DFT (PBE) run on GaAl2PAs2 (I-4m2), Se_As, dopant: Se, 25% finished: a-axis lattice constant = 4.001 Å, lattice parameter c = 17.16 Å, average of the 4 shortest interatomic distances from the doping site = 2.575 Å, lattice volume change on a per-atom basis = 1.014 %
DFT (PBEsol) run on orthorhombic perovskite strontium hafnate (Pnma) finished: a-axis lattice constant = 5.766 Å, unit cell dimension b = 8.114 Å, lattice parameter c = 5.735 Å; vs experiment: a = 4.069 Å (perovskite, pseudocubic one-formula cell, on the paper's own axes)
PBE+D3(BJ) run on HfSSe (Pm), As substituting for S (site 1 of 4), 25% As finished: a-axis lattice constant = 6.335 Å, unit cell dimension b = 3.627 Å, lattice parameter c = 11.79 Å, average of the 3 shortest interatomic distances from the doping site = 2.720 Å, lattice volume change on a per-atom basis = -1.479 %
DFT (PBE) run on yttrium scandium aluminum nitride YScAlN3 (P3m1), S_N (next to 3 Al and 3 Sc), 1 in every 12 substituted finished: a-axis lattice constant = 3.251 Å, lattice parameter c = 7.910 Å, average of the 6 shortest interatomic distances from the doping site = 2.418 Å, lattice volume change on a per-atom basis = 4.465 %
DFT (PBEsol) run on InAs (indium arsenide), (110) film, approximately 11 Å thick finished: a-axis lattice constant = 4.304 Å, unit cell dimension b = 6.087 Å, ⟨d_NN⟩ = 2.622 Å, out-of-plane distance between the outermost atoms = 9.110 Å
DFT (PBEsol) run on HgZnSe2 (R3m), under -1% of biaxial strain in the (0001) plane ({111} on the underlying cubic axes) finished: a-axis lattice constant = 4.108 Å, lattice parameter c = 20.73 Å
DFT (PBEsol) run on MgMnS3 (R-3), Cr substituting for Mn, 1 in 6 finished: a-axis lattice constant = 6.071 Å, lattice parameter c = 16.52 Å, average of the 6 shortest interatomic distances from the doping site = 2.325 Å, lattice volume change on a per-atom basis = 0.087 %
DFT (PBEsol) run on Cu4Cl3Br (P3m1), Mg_Cu (site 2 of 4), dopant: Mg, 25% finished: a-axis lattice constant = 3.737 Å, lattice parameter c = 13.89 Å, average of the 4 shortest interatomic distances from the doping site = 2.784 Å, lattice volume change on a per-atom basis = 7.554 %
DFT (PBE) run on calcium palladium germanide CaPd2Ge2 (I4/mmm), Si_Ge, (001) biaxial strain ε_∥ = -1.5% (ordered-cell indexing), 1 of 10 sublattice sites finished: a-axis lattice constant = 4.289 Å, lattice parameter c = 10.29 Å, average of the 5 shortest interatomic distances from the doping site = 2.436 Å, lattice volume change on a per-atom basis = -0.641 %
DFT (r2SCAN) run on KNbO3 (P4mm) finished: a-axis lattice constant = 3.975 Å, lattice parameter c = 4.107 Å; vs experiment: a = 3.997 Å (tetragonal perovskite)
PBE+D3(BJ) run on MoTe2 (P21/m) finished: a-axis lattice constant = 6.335 Å, unit cell dimension b = 3.470 Å, lattice parameter c = 13.27 Å, D_calc = 8.018 g/cm³, ⟨d_NN⟩ = 2.729 Å, β angle of the conventional unit cell = 94.01 °; vs experiment: a = 6.339, b = 3.466, c = 13.844 Å (1T' monoclinic, X-ray diffraction, on the paper's own axes), density 7.67 g/cm³ (β, monoclinic)
rev-vdW-DF2 run on graphite (carbon) (P63/mmc) finished: a-axis lattice constant = 2.466 Å, lattice parameter c = 6.613 Å; vs experiment: a = 2.46, c = 6.7 Å (hexagonal)